Computed values

Cd2HgZnS4 in R3m
functional: HSE
calculated Eg (direct): 1.587 eV

CsCaI3 in Cmcm, on the lattice of CsPbI3
functional: evGW@r²SCAN
calculated Eg (direct): 6.817 eV

elemental nitrogen (N) in #71, 3 GPa
functional: vdW-DF-cx
calculated Eg (direct): 6.707 eV
measured: N2 (Pa-3): optical gap = 8.5 eV (film, 6 K, VUV absorption)

β-silver aluminium oxide, uniaxially strained by +1.5% along [010], zero transverse strain
functional: HSE
calculated Eg (direct): 2.654 eV
median optical excitation energy: 9.921 eV

Ca3HfTiO7 in #107, 8 GPa
functional: GW (G0W0@r²SCAN)
calculated Eg (direct): 4.228 eV

elemental sulfur (S) in #154, 1.5 GPa
functional: HSE06+D3
calculated Eg (direct): 3.330 eV
directionally averaged hole effective mass (harmonic mean): 1.373 m0

CsNa2TaSe3O in #8, 1 GPa
functional: HSE
calculated Eg (direct): 3.504 eV
directionally averaged hole effective mass (harmonic mean): 1.071 m0

C4Br2F6Te in #15, 1.5 GPa
functional: rVV10
calculated Eg (direct): 2.097 eV